Li9NSe3 (#221)
functional: DFT (LDA)
V/N: 13.3 Å^3/atom

barium silver gold antimonide (Ba2AgAu4Sb3) (#115), uniaxial strain ∥ [110]: +1.5%
functional: DFT-PBEsol
V/N: 25.2 Å^3/atom

Zr3GeO8 (#121), uniaxial strain ∥ [001]: -0.8%
functional: DFT-HSE06
V/N: 10.9 Å^3/atom
measured: unstrained Zr3GeO8 (I-42m): volume 10.91 Å³/atom (diffraction)

hafnium zirconium niobium oxide (HfZrNb2O8) (#8)
functional: DFT-PBEsol
V/N: 13.1 Å^3/atom

Hf5Se3S (#8)
functional: optPBE-vdW
V/N: 21.1 Å^3/atom

MgCd2HgS4 (I-42m)
functional: vdW-DF3-opt2
V/N: 24.7 Å^3/atom

titanium nickel germanide (TiNiGe) (#189), under 20 GPa pressure
functional: N12
V/N: 12.2 Å^3/atom

Ti-Mo compound TiMo (#227)
functional: DFT-r2SCAN
V/N: 15.9 Å^3/atom

uranium bismuth oxide (UBi2O6) (#164)
functional: SevenNet-0+D3(BJ) (machine-learned potential)
V/N: 13.9 Å^3/atom

PbS (Amm2), +0.5% biaxial strain in the (001) plane
functional: DFT-PBEsol
V/N: 28.9 Å^3/atom
measured: unstrained PbS (Fm-3m): volume 25.98 Å³/atom (200 K, diffraction)

Hf-Ti-Pt compound HfTi2Pt (#40)
functional: r²SCAN+rVV10
V/N: 16.9 Å^3/atom

Ru-Ni-Cu compound RuNi6Cu5 (#71)
functional: DFT-PBEsol
V/N: 11.0 Å^3/atom

Ti-Co compound Ti8Co (#139), under 12 GPa pressure
functional: PET-OMAD-S (machine-learned potential)
V/N: 14.1 Å^3/atom

lead cadmium telluride (PbCdTe2) (#123)
functional: BEEF-vdW
V/N: 30.9 Å^3/atom

PbHg2S3 (Cc)
functional: DFT-PBEsol
V/N: 27.0 Å^3/atom

iron bismuth oxide (FeBi3O7) (#20)
functional: MACE-MPA-0 (machine-learned potential)
remark: not the ground state
V/N: 14.3 Å^3/atom